Formula & Space group & System & Functional & Remark & Result & measured \\
\hline
tetragonal IrPtO$_4$ & P-42$_1$m & (100)-oriented surface, t$_{film}$ = 4.6 Å & DFT-PBE & - & density of states within about 0.2 eV of the Fermi energy 0.812 states/eV per atom & - \\
2H-SiC & P6$_3$mc & (11-20)-oriented surface, H-passivated thin film, t = 6.2 Å & WC & - & EA 1.95 eV & - \\
SnSTe & - & nanosheet & PBE+D3(BJ) & - & work function 5.11 eV & - \\
Li3AlGa2O6 & C2/m & (100) surface, 4.2 Å film & DFT-PBEsol & - & mean NN distance 1.898 angstrom; distance between the top and bottom atomic planes of the slab 2.907 angstrom; shortest interatomic contact 1.805 angstrom & - \\
Bi2Sb2SSe5 & Pm & - & PET-OMAD-S+D3(BJ) (machine-learned potential) & - & bulk elastic modulus 45 GPa & - \\
TaSn2S5Se & - & sheet & DFT-PBE & - & work function 5.78 eV & - \\
In3P2Sb & P2 & - & DFT-r2SCAN & - & unit cell dimension a 6.121 angstrom; b lattice parameter 6.128 angstrom; unit cell dimension c 9.661 angstrom & - \\
trigonal CoPdNi & P3m1 & - & DFT-PBEsol & - & density of states within about 0.4 eV of the Fermi energy 1.182 states/eV per atom; spin polarization near E$_F$ -66.63 %; maximum site-projected spin moment 1.864 μB & - \\
rhombohedral CdPO$_3$ & R3 & - & PBE+D3 & - & electron band mass 1.41 mₑ & - \\
cubic CaHgBi & F-43m & Hg-site Mg, 1 out of 8 & PET-MAD-S 1.6 (machine-learned potential) & - & ΔE$_{sub}$ 0.00 eV & - \\
orthorhombic Ge$_3$Si$_5$ & Amm2 & neutral Si vacancy (next to 2 Ge and 2 Si), calculated in a cell of 32 atoms & GFN1-xTB (tight binding) & - & calculated E$_{LUMO}$ − E$_{HOMO}$ 0.000 eV & - \\
Sb$_3$GaSeS$_3$Te$_2$ & - & nanosheet & DFT-PBEsol & doubtful & EA 4.58 eV & - \\
3R-WS$_2$ & - & nanosheet, 1L & r2SCAN+D3(BJ) & - & cleaving energy 0.46 J/m^2 & - \\
L12 Fe$_3$Ni & - & - & SCAN & doubtful: it includes the strain energy of another functional's geometry & enthalpy of mixing ΔH$_{mix}$ with respect to pure Fm-3m nickel and Fm-3m iron -170.9 meV per atom & - \\
monoclinic InBr$_3$ & C2/m & nanosheet, 1L & PET-MAD-S 1.6+D3(BJ) (machine-learned potential) & - & cleaving energy 0.21 J/m^2 & - \\
monoclinic KNbO$_3$ & Pm & neutral O vacancy (6-fold site), calculated in a cell of 30 atoms & RPBE & doubtful & net spin magnetic moment per cell 0.107 μB; maximum site-projected spin moment 0.032 μB & - \\
ScIn2GaO6 & R3 & - & DFT-PBEsol & - & energy of mixing ΔE$_{mix}$ (reference states: ScIn$_3$O$_6$ and ScGa$_3$O$_6$, both in space group R3) 15.17 meV per atom & - \\
trigonal GeC$_5$ & P3m1 & (11-20)-oriented surface, t$_{film}$ = 5.5 Å & SCAN & - & EA 4.99 eV & - \\
TiSn2S6 & C2/m & sheet, 1 layer & r2SCAN+rVV10 & - & ionization potential 6.71 eV & - \\
3R-MoS2 & R3m & sheet, 3 layers & MACE-MPA-0+D3(BJ) (machine-learned potential) & - & cleaving energy 0.63 J/m^2 & - \\
sanmartinite (ZnWO$_4$) & - & O-site Cl (2-fold site), 1 out of 16 & r2SCAN+rVV10 & doubtful: it includes the strain energy of another functional's geometry & ΔE$_{sub}$ 3.39 eV & - \\
hexagonal K$_2$Be$_2$AsP & P-6m2 & As-site Te, 1 out of 4 & DFT-PBE & doubtful: it includes the strain energy of another functional's geometry & ΔE$_{sub}$ 0.65 eV & - \\
rhombohedral CoAg & R-3m & (10-10)-oriented surface, t$_{film}$ = 5.5 Å & DFT-PBE & - & mean NN distance 2.491 angstrom; distance between the top and bottom atomic planes of the slab 4.960 angstrom; shortest interatomic contact 2.310 angstrom & - \\
trigonal Al$_3$BAs$_4$ & P3m1 & - & DFT-PBEsol & - & V/N 20.5 Å³ per atom & - \\
trigonal TiSnS$_3$Se & P3m1 & Se-site Te, 1 out of 4 & DFT (LDA) & doubtful: it includes the strain energy of another functional's geometry & ΔE$_{sub}$ 0.48 eV & - \\
trigonal CaCd$_2$P$_2$ & P-3m1 & - & DFT-r2SCAN & - & unit cell dimension a 4.291 angstrom; unit cell dimension c 7.047 angstrom & a = 4.277, c = 7.031 Å (diffraction) \\
Zr2CS MAX phase & P63/mmc & Se substituting for S, 1 in 8 & AM05 & - & density of states within about 0.4 eV of the Fermi energy 0.237 states/eV per atom & - \\
monoclinic H$_4$CdZnO$_4$ & P2/m & neutral O vacancy (3-fold site), relative to the pure elements, supercell of 30 atoms & MACE-MPA-0+D3(BJ) (machine-learned potential) & - & defect formation enthalpy ΔH$_f$ 3.63 eV & - \\
orthorhombic Co$_2$CSe & Pmn2$_1$ & (100)-oriented surface, t$_{film}$ = 7.0 Å & PW91 & doubtful: it includes the strain energy of another functional's geometry & surface energy per unit area 0.61 J/m^2 & - \\
hcp Re & P6$_3$/mmc & substitutional Mo dopant, 1 out of 36 & DFT (LDA) & - & density of states within about 0.4 eV of the Fermi energy 0.853 states/eV per atom & - \\
rhombohedral In$_2$GaAl$_2$N$_5$ & R3m & In-site Mg (site 2 of 2), 1 out of 6 & DFT-PBEsol & - & calculated largest spacing between adjacent energy levels near the Fermi level 1.034 eV; calculated E$_{LUMO}$ − E$_{HOMO}$ 0.000 eV & - \\
tetragonal Ti$_2$AlCu & P4/mmm & neutral interstitial N atom, relative to the pure elements, supercell of 32 atoms & PET-OMat-S (machine-learned potential) & - & defect formation enthalpy ΔH$_f$ -2.43 eV & - \\